Simulation summary

r2SCAN run on Au₄Ag₂Cd₃ (C2/m), -0.8% equibiaxial strain in (010) finished: lattice parameter a = 9.506 Å, unit-cell parameter b = 3.056 Å, c lattice constant = 11.81 Å, crystallographic density Dx = 13.31 g/cm^3, mean NN distance = 2.823 Å, shortest center-to-vertex distance in the Cd coordination polyhedron = 2.755 Å
PBEsol run on In₅AlP₂As₄ (P4mm) finished: lattice parameter a = 3.913 Å, c lattice constant = 16.65 Å, crystallographic density Dx = 6.273 g/cm^3, mean NN distance = 2.688 Å, shortest center-to-vertex distance in the Al coordination polyhedron = 2.545 Å, largest Al–ligand distance in the first coordination shell = 2.767 Å
HSE06 run on RbYbSe₂ (R3̄m), -0.5% equibiaxial strain in (0001) (remark: doubtful: two programs disagree under PBEsol) finished: lattice parameter a = 4.129 Å, c lattice constant = 23.88 Å, mean NN distance = 2.980 Å, shortest center-to-vertex distance in the Se coordination polyhedron = 2.835 Å, largest Se–ligand distance in the first coordination shell = 2.835 Å, lattice strain Δd/d0 of the (0001) planes = 0.297 % [lab value: unstrained RbYbSe2 (R-3m): a = 4.137, c = 23.643 Å (single crystal, 200 K, single-crystal X-ray diffraction)]
r2SCAN run on Pb₅SnZnSe₇ (R3m), +1% [0001] uniaxial strain finished: lattice parameter a = 4.246 Å, c lattice constant = 75.20 Å, crystallographic density Dx = 7.521 g/cm^3, mean NN distance = 2.905 Å, shortest center-to-vertex distance in the Zn coordination polyhedron = 2.650 Å, largest Zn–ligand distance in the first coordination shell = 3.024 Å
HSE06 run on YRhH6 (R-3m), -2% uniaxial strain along [0001] finished: lattice parameter a = 4.429 Å, c lattice constant = 11.35 Å, crystallographic density Dx = 5.114 g/cm^3, mean NN distance = 1.727 Å, shortest center-to-vertex distance in the H coordination polyhedron = 1.626 Å, largest H–ligand distance in the first coordination shell = 1.626 Å
HSE06 run on SrGaAlSe4 (P4/nbm) finished: lattice parameter a = 7.806 Å, c lattice constant = 6.230 Å, crystallographic density Dx = 4.377 g/cm^3, mean NN distance = 2.524 Å
r2SCAN run on RhSn2 (Cmce), -1% uniaxial strain along [100] finished: lattice parameter a = 12.18 Å, unit-cell parameter b = 6.346 Å, c lattice constant = 6.337 Å, crystallographic density Dx = 9.227 g/cm^3, mean NN distance = 2.754 Å, shortest center-to-vertex distance in the Rh coordination polyhedron = 2.743 Å [lab value: unstrained RhSn2 (CoGe2 type): density 9.39 g/cm³ (low-temperature form)]
PBEsol run on gadolinium tantalate (P2/c) finished: lattice parameter a = 5.149 Å, unit-cell parameter b = 5.474 Å, c lattice constant = 5.331 Å, crystallographic density Dx = 8.956 g/cm^3, mean NN distance = 1.981 Å, β angle of the conventional unit cell = 96.95 degrees [lab value: a = 5.17 Å (on the paper's own axes)]
r2SCAN run on Hf2RhAu3 (P4mm) finished: lattice parameter a = 3.497 Å, c lattice constant = 8.682 Å, crystallographic density Dx = 16.44 g/cm^3, mean NN distance = 2.816 Å
PBEsol run on Au₇In₂Ga₂ (C2/m), -1% equibiaxial strain in (001) finished: lattice parameter a = 11.91 Å, unit-cell parameter b = 8.774 Å, c lattice constant = 4.292 Å, crystallographic density Dx = 13.67 g/cm^3, mean NN distance = 2.624 Å, shortest center-to-vertex distance in the Ga coordination polyhedron = 2.557 Å
r2SCAN+D3(BJ) run on C₁₀H₆N₄O₄ (Fmmm) (remark: doubtful) finished: lattice parameter a = 5.904 Å [lab value: a = 6.117, b = 8.97, c = 17.25 Å (293 K, diffraction, on the paper's own axes)]
r2SCAN run on NiAu₃In (I4mm) finished: lattice parameter a = 3.131 Å, c lattice constant = 17.24 Å, crystallographic density Dx = 15.02 g/cm^3, mean NN distance = 2.753 Å, shortest center-to-vertex distance in the In coordination polyhedron = 2.932 Å, largest In–ligand distance in the first coordination shell = 3.785 Å
PBEsol run on AgGaSe2 (Fdd2) finished: lattice parameter a = 8.367 Å, unit-cell parameter b = 8.369 Å, c lattice constant = 11.10 Å, crystallographic density Dx = 5.734 g/cm^3, mean NN distance = 2.470 Å [lab value: AgGaSe2 (I-42d): density 5.71 g/cm³ (single crystal)]
r2SCAN run on Ga₅AlP₂Sb₄ (C2) finished: lattice parameter a = 17.63 Å, unit-cell parameter b = 5.921 Å, c lattice constant = 5.906 Å, crystallographic density Dx = 4.981 g/cm^3, mean NN distance = 2.475 Å, β angle of the conventional unit cell = 90.03 degrees
r2SCAN run on In6AlSb7 (R3m), +0.75% uniaxial strain along [1-100] finished: lattice parameter a = 4.623 Å, c lattice constant = 78.69 Å, crystallographic density Dx = 5.390 g/cm^3, mean NN distance = 2.802 Å, shortest center-to-vertex distance in the In coordination polyhedron = 2.828 Å, largest In–ligand distance in the first coordination shell = 2.849 Å
HSE06 run on ordered Ga₀.₂Al₀.₈As₀.₄Sb₀.₆ (I4̄m2) finished: lattice parameter a = 4.224 Å, c lattice constant = 29.87 Å, crystallographic density Dx = 4.317 g/cm^3, mean NN distance = 2.574 Å, shortest center-to-vertex distance in the As coordination polyhedron = 2.505 Å, largest As–ligand distance in the first coordination shell = 2.515 Å
r2SCAN+D3(BJ) run on NbMoSe₄ (R3m), under an applied pressure of 4 GPa finished: lattice parameter a = 3.341 Å, c lattice constant = 73.12 Å, crystallographic density Dx = 7.114 g/cm^3, mean NN distance = 2.542 Å, shortest center-to-vertex distance in the Se coordination polyhedron = 2.522 Å, largest Se–ligand distance in the first coordination shell = 2.565 Å
r2SCAN run on TiMoTaC3 (P3m1), at 12 GPa finished: lattice parameter a = 3.068 Å, c lattice constant = 7.503 Å, crystallographic density Dx = 9.794 g/cm^3, mean NN distance = 2.160 Å, shortest center-to-vertex distance in the Ti coordination polyhedron = 2.136 Å, largest Ti–ligand distance in the first coordination shell = 2.171 Å
PBEsol run on PdAl₂ (Fm3̄m) finished: lattice parameter a = 5.895 Å, crystallographic density Dx = 5.201 g/cm^3, mean NN distance = 2.552 Å
PBEsol run on Hf4Mn (Ibam), +1% biaxial strain in the (001) plane finished: lattice parameter a = 5.838 Å, unit-cell parameter b = 12.77 Å, c lattice constant = 5.276 Å, crystallographic density Dx = 12.99 g/cm^3, mean NN distance = 2.649 Å, shortest center-to-vertex distance in the Hf coordination polyhedron = 2.567 Å
r2SCAN run on V₃B₄ (Immm), under an applied pressure of 2 GPa finished: lattice parameter a = 2.964 Å, unit-cell parameter b = 3.021 Å, c lattice constant = 13.14 Å, crystallographic density Dx = 5.537 g/cm^3, mean NN distance = 1.948 Å, shortest center-to-vertex distance in the B coordination polyhedron = 1.722 Å [lab value: V3B4 (Immm): a = 2.986, b = 3.03, c = 13.18 Å (diffraction, on the paper's own axes); V3B4 (orthorhombic, Immm) at ambient pressure: density 5.43 g/cm³ (theoretical density)]
HSE06 run on Ba₃MgFe₂O₉ (P3̄m1) finished: lattice parameter a = 5.575 Å, c lattice constant = 6.852 Å, crystallographic density Dx = 6.231 g/cm^3, mean NN distance = 2.053 Å
r2SCAN run on AlIn2Sb3 (Imm2), -2% uniaxial strain along [100] finished: lattice parameter a = 5.858 Å, unit-cell parameter b = 35.36 Å, c lattice constant = 6.102 Å, crystallographic density Dx = 6.536 g/cm^3, mean NN distance = 2.909 Å, shortest center-to-vertex distance in the Al coordination polyhedron = 2.804 Å
r2SCAN run on α-Sr2VO4 (I4/mmm), +0.75% biaxial strain in the (001) plane finished: lattice parameter a = 3.827 Å, c lattice constant = 12.66 Å, crystallographic density Dx = 5.200 g/cm^3, mean NN distance = 2.101 Å, shortest center-to-vertex distance in the Sr coordination polyhedron = 2.490 Å, largest Sr–ligand distance in the first coordination shell = 2.710 Å [lab value: unstrained Sr2VO4 (tetragonal K2NiF4-type, I4/mmm): a = 3.835, c = 12.565 Å (ceramic, powder diffraction)]